Calculated properties

| crystal | symmetry | system | observed | method | remark | result |
|---|---|---|---|---|---|---|
| Pb$_5$SnS$_3$Te$_3$ | P3m1 | uniaxial strain ∥ [0001]: -2.4% | - | PET-OMAD-S (machine-learned potential) | - | cell volume per atom 28.8 Å³ per atom |
| ScNi$_2$Pt$_2$Au | Imm2 | +2.4% biaxial strain parallel to (001) | - | DFT-r2SCAN | doubtful | strain-induced change in total energy 13.72 meV atom⁻¹ |
| Ta$_2$Sn$_3$S$_6$Se$_4$ | P3m1 | at p = 0.5 GPa | - | r2SCAN+rVV10 | - | mean density of states in a window of roughly ±0.4 eV centred on E$_F$ 0.264 states/eV per atom |
| LaPt$_2$Ge$_2$ | I4/mmm | - | - | r2SCAN-L | doubtful: it includes the strain energy of another functional's geometry | formation energy -0.85 eV atom⁻¹ |
| Zr$_2$Pd$_2$InBi | I-42d | - | - | DFT-r2SCAN | - | harmonic mean of the directional hole effective masses 0.565 m₀; modulus of rigidity (Hill average) 52.69 GPa; Young's modulus (Voigt–Reuss–Hill average) 137.6 GPa; elastic stiffness c11 179.9 GPa; elastic stiffness c12 88.72 GPa |
| Mo$_2$Ru | I4/mmm | - | - | DFT-r2SCAN | - | cell volume per atom 15.2 Å³ per atom |
| Ir2SnPb7 | Cm | +0.5% biaxial strain in the (001) plane | - | DFT-r2SCAN | - | lattice parameter a 9.455 Å; lattice parameter b 9.406 Å; unit-cell edge length c 5.970 Å; volumetric mass density 12.22 g/cm3; average nearest-neighbour interatomic distance 2.842 Å; minimum first-shell distance around Sn 2.719 Å |
| B2 TiRu | - | - | volume = 14.42 Å³/atom (diffraction) | DFT-PBEsol | - | cell volume per atom 14.1 Å³ per atom |
| CaSnSeO$_6$ | P312 | - | - | SevenNet-l3i5 (machine-learned potential) | - | bulk modulus K 99 GPa |
| ordered Cs$_{0.5}$Rb$_{1.5}$PBr$_5$ | Pmm2 | - | - | DFT (LDA) | - | formation energy -1.40 eV atom⁻¹ |
| TiCrIr6 | P-6m2 | - | - | TPSS | - | mean density of states in a window of roughly ±0.2 eV centred on E$_F$ 0.526 states/eV per atom |
| Ba2Ru4As3P | Amm2 | - | - | WC | doubtful: it includes the strain energy of another functional's geometry | formation energy -0.75 eV atom⁻¹ |
| K$_2$ScInO$_4$ | P-6m2 | +1% biaxial strain parallel to (0001) | - | DFT-HSE06 | - | computed E$_{gap}$ 3.89 eV |
| ramsdellite titanium dioxide | Pnma | - | TiO2 (anatase, I41/amd): smallest direct gap = 3.5 eV, hole mass = 0.8 m_e | DFT-HSE06 | - | computed direct gap E$_g$,dir 4.270 eV; harmonic mean of the directional hole effective masses 1.598 m₀ |
| ordered Mo$_{0.5}$W$_{0.5}$S$_{1.75}$Te$_{0.25}$ | P3m1 | +1.6% uniaxial deformation along [11-20], cell otherwise fixed | - | r2SCAN+D3(BJ) | - | computed direct gap E$_g$,dir 0.965 eV |
| BeHg$_3$S$_4$ | P-43m | - | - | PET-MAD-S 1.6 (machine-learned potential) | - | bulk modulus K 64 GPa |
| K$_2$HgCl$_4$ | C2/m | - | - | DFT-PBEsol | - | electron effective mass m* 0.45 m₀ |
| Mg$_4$Sn$_3$ | Immm | at p = 1.5 GPa | - | DFT-HSE06 | - | mean density of states in a window of roughly ±0.2 eV centred on E$_F$ 0.312 states/eV per atom |
| TaCu2Al | P63/mmc | - | - | DFT-r2SCAN | - | volumetric mass density 9.884 g/cm3; average nearest-neighbour interatomic distance 2.510 Å; lattice parameter a 4.078 Å; unit-cell edge length c 7.817 Å; average distance from the Ta site to its 8 nearest neighbors 2.662 Å |
| FrCs$_3$H$_4$O$_4$ | P1 | P1-type order, 40% pairs of dissimilar atoms | - | r2SCAN+SOC | - | computed E$_{gap}$ 4.08 eV |
| K$_4$Co$_7$O$_{16}$ | P2$_1$ | - | - | PET-OMat-S (machine-learned potential) | - | lowest zone-center optical phonon frequency (negative if imaginary) 50.25 1/cm |
| Mg2La2Sb2P | I4/mmm | - | - | DFT-PBEsol | - | cell volume per atom 27.1 Å³ per atom |
| Ca$_2$HfGeO$_6$ | I4/m | - | - | DFT-PBEsol | - | electron effective mass m* 0.54 m₀ |
| Nb$_6$GaSn | Pm-3 | - | - | DFT-r2SCAN | - | cell volume per atom 17.9 Å³ per atom |
| Sn$_2$Si$_4$GeC | Pm | applied [001]–[010] shear of +3.38% | - | mBEEF | - | mean density of states in a window of roughly ±0.2 eV centred on E$_F$ 0.070 states/eV per atom |
| NaAg$_3$ZrSe$_2$S$_2$ | Cmm2 | - | - | DFT (LDA) | - | formation energy -0.74 eV atom⁻¹ |
| TlInSe | C2/m | - | - | DFT-HSE06 | - | mean density of states in a window of roughly ±0.2 eV centred on E$_F$ 0.127 states/eV per atom |
| Rb$_2$InAuH$_6$ | I4/mmm | - | - | PET-MAD-S 1.6 (machine-learned potential) | - | cell volume per atom 14.9 Å³ per atom |
| Rb$_2$SnSe$_2$O$_8$ | R-3m | - | - | WC | - | electron effective mass m* 0.60 m₀ |
| C$_{10}$H$_8$N$_2$S$_2$ | P2$_1$/c | - | - | HSE06+D3(BJ) | - | computed direct gap E$_g$,dir 3.824 eV |
| NaLaCu$_2$I$_6$ | R-3 | - | - | DFT-PBEsol | - | lowest zone-center optical phonon frequency (negative if imaginary) 12.37 1/cm |
| 1T-vanadium ditelluride | - | FM spin arrangement | - | HSE06+D3(BJ) | - | maximum local spin moment 1.810 μ_B |